{"compound": "Zr₃Ru₂Ir", "space_group": "P4/mmm", "method": "optB88-vdW", "remark": "doubtful: it includes the strain energy of another functional's geometry", "ΔHf [eV per atom]": -0.8}
{"compound": "1T-zirconium ditelluride", "method": "HSE06+D3(BJ)", "remark": "doubtful: it includes the strain energy of another functional's geometry", "ΔHf [eV per atom]": -1.0, "observed": "formation enthalpy = -294.1 kJ/mol, or -1.016 eV/atom (powder, 298.15 K, fluorine combustion calorimetry)"}
{"compound": "ordered Cd₀.₅Hg₀.₅SnSe", "space_group": "Pmma", "system": "2 + 2 superlattice", "method": "r²SCAN-L", "remark": "doubtful: it includes the strain energy of another functional's geometry", "ΔHf [eV per atom]": -0.2}
{"compound": "Ba₂Mg₄CoPt", "space_group": "Amm2", "system": "1 + 1 superlattice", "method": "HSE06", "remark": "doubtful: it includes the strain energy of another functional's geometry", "ΔHf [eV per atom]": -0.3}
{"compound": "Pd₂AgHg", "space_group": "P4/mmm", "method": "MACE-MPA-0 (machine-learned potential)", "ΔHf [eV per atom]": -0.1}
{"compound": "LaFe₂Sn₂", "space_group": "I4/mmm", "method": "PBEsol", "ΔHf [eV per atom]": -0.2}
{"compound": "Cs3CuAgI", "space_group": "P4/mmm", "system": "1 + 1 superlattice", "method": "LAK", "remark": "doubtful: it includes the strain energy of another functional's geometry", "ΔHf [eV per atom]": -0.5}
{"compound": "Hf3Sn", "space_group": "Pm-3n", "method": "PET-OMat-S (machine-learned potential)", "ΔHf [eV per atom]": -0.2}